DFT results

DFT (PBEsol) run on YNi2B2C in I4/mmm, tetragonal, +2.4% biaxial strain in the (100) plane finished: density of states within about 0.2 eV of the Fermi level = 0.520 states/eV per atom, Drude plasma energy (mean over directions) = 4.508 eV, resistivity times mean free path, ρλ (mean over directions) = 10.30 10⁻¹⁶ Ω m², energy relative to the unstrained cell = 9.907 meV/atom, mean in-plane stress, positive in tension = 6.177 GPa [lab value: unstrained YNi2B2C (I4/mmm): plasma energy 4.25 eV (reflectance and EELS)]
r2SCAN meta-GGA run on Ti5Sn in Cmmm, orthorhombic finished: density of states within about 0.2 eV of the Fermi level = 1.055 states/eV per atom, Drude plasma energy (mean over directions) = 2.313 eV, resistivity times mean free path, ρλ (mean over directions) = 21.00 10⁻¹⁶ Ω m²
WC run on BaAg2As2 in I4/mmm, on the lattice of BaAg2Si2 finished: density of states within about 0.2 eV of the Fermi level = 0.339 states/eV per atom
PBEsol+SOC run on Nb3FeRh2 in P4/mmm, tetragonal finished: density of states within about 0.2 eV of the Fermi level = 1.022 states/eV per atom, largest spin moment on one atom = 0.394 μB, largest orbital moment on one atom, in size = 0.019 μB
HSEsol run on RhPt3 in Pm-3m, cubic finished: density of states within about 0.2 eV of the Fermi level = 1.386 states/eV per atom, mean Fermi velocity = 3.820 10⁵ m/s
DFT (PBEsol) run on NiPtAl2 in P4/mmm, tetragonal finished: density of states within about 0.2 eV of the Fermi level = 0.410 states/eV per atom, mean Fermi velocity = 6.767 10⁵ m/s
r2SCAN-L run on Y4Sn2N in I4/mmm, tetragonal, on the lattice of Y4Ge2N finished: density of states within about 0.2 eV of the Fermi level = 0.732 states/eV per atom
r2SCAN+SOC run on B2 RuAl in Pm-3m, cubic finished: density of states within about 0.2 eV of the Fermi level = 0.742 states/eV per atom, mean Fermi velocity = 5.789 10⁵ m/s